compound & symmetry & case & method & remark & calculated electronic band gap [eV] & measured \\
\hline
GaAl3N4 & No. 156 & - & AM05 & - & 3.13 & Al0.75Ga0.25N (alloy, wurtzite, P63mc): band gap 5.25 eV (film, 300 K, deep-UV photoluminescence) \\
PbGeSi14 & No. 111 & - & DFT (PBE) & doubtful: the gap is so narrow that the bands may be crossed or inverted & 0.05 & - \\
CuAu-ordered InGaSb2 & - & +2.4% uniaxial deformation along [100] & MS2 & - & 0.00 & unstrained Ga0.5In0.5Sb (alloy, F-43m): band gap 0.34 eV \\
HfNiGe & No. 216 & - & DFT (PBEsol) & - & 0.59 & - \\
silica & No. 20 & - & PBE0@PBE & - & 8.30 & SiO2 (amorphous, fused silica): band gap 9.0 eV (298 K) \\
TaNbO5 & No. 11 & under biaxial strain of +3.6% in the (001) plane & HSE06@PBE & - & 3.38 & - \\
LaCuPCl & No. 160 & - & PBEsol0 & - & 3.50 & - \\
InAlPAs & No. 25 & +1% uniaxial deformation along [001] & HSE06@PBE & - & 1.75 & - \\